Computed values

According to r2SCAN, tetragonal O2 Ru2 Ti5 (space group I4/mmm) has a largest atomic moment of 0.58 μB, a magnetisation of 0.00 T, a size of the spin polarisation at Fermi level of 0.00 % and a lead of parallel spins over the best other order of -20.1 meV per magnetic atom.
According to r2SCAN, trigonal In8 S7 Se15 W7 (space group P3) has an energy of the cheapest swap of two unlike atoms of 8.74 eV.
According to r2SCANh, orthorhombic Ac1 N2 Y1 (space group Pna21) has a calculated least direct gap of 2.13 eV, a calculated band gap with spin-orbit coupling of 1.98 eV, a density of 6.78 g/cm³ and an energy above competing phases of 107 meV/atom.
At the HSEsol level, Hf11MoN16 (space group P2) shows a calculated band gap with spin-orbit coupling of 0.83 eV, a density of 12.98 g/cm³ and an energy above competing phases of 106 meV/atom.
At the r2SCAN level, BaV2O5(SeO3) (space group Pnma) shows a volume of 14.2 Å³ per atom. Experimentally, it has a volume of 14.02 Å³/atom (296 K, diffraction).
According to r2SCAN+rVV10, K3Al11O18 (space group C2) has a net magnetic moment of 0.00 μB per atom.
According to r2SCAN, the (021) surface of Ti3WC4 (space group Cmmm) (slab: large) has an adsorption energy of H by r2SCAN of 0.05 eV, an adsorption energy of S by r2SCAN of -0.69 eV and an adsorption energy of H less that of S by r2SCAN of 0.74 eV.
At the r2SCAN level, the (0001) facet of trigonal B9 Pt2 Ti4 (space group P3m1) shows a surface energy of 1.95 J/m².
According to r2SCAN, β-Au2CuAl has a volume of 15.1 Å³ per atom.
According to HSE06, CaTh(AsO4)(PO4) (space group I-4m2) has a calculated least direct gap of 6.36 eV.
At the RPBE level, the (1 1 1) facet of orthorhombic Au1 Bi1 (space group Cmcm) shows an adsorption energy of H by RPBE of 0.37 eV.
According to r2SCAN, orthorhombic Ba1 H4 Si1 (space group Pnma) has a net magnetic moment of 0.00 μB per atom.
At the r2SCAN level, orthorhombic B5 Sc2 Zr1 (space group Cmcm) shows a formation energy of -0.85 eV per atom.
At the r2SCAN level, an isolated Cu solute atom in tetragonal C2 Mg1 N2 Ti3 (space group I4/mmm) shows a heat of solution of Cu of 2.56 eV, a heat of solution of Cu at saturation of 2.67 eV, a change of volume by one atom of Cu of 11.5 Å³ and an excess of the heat at saturation over that from the element of 0.11 eV.
At the r2SCAN+rVV10 level, the (0001) facet of trigonal P2 Ra2 S6 (space group P31m) shows a surface energy of 0.25 J/m².
According to r2SCAN+rVV10, the (20-21) surface of Rb2Na (space group P63/mmc) has a work function of 2.24 eV.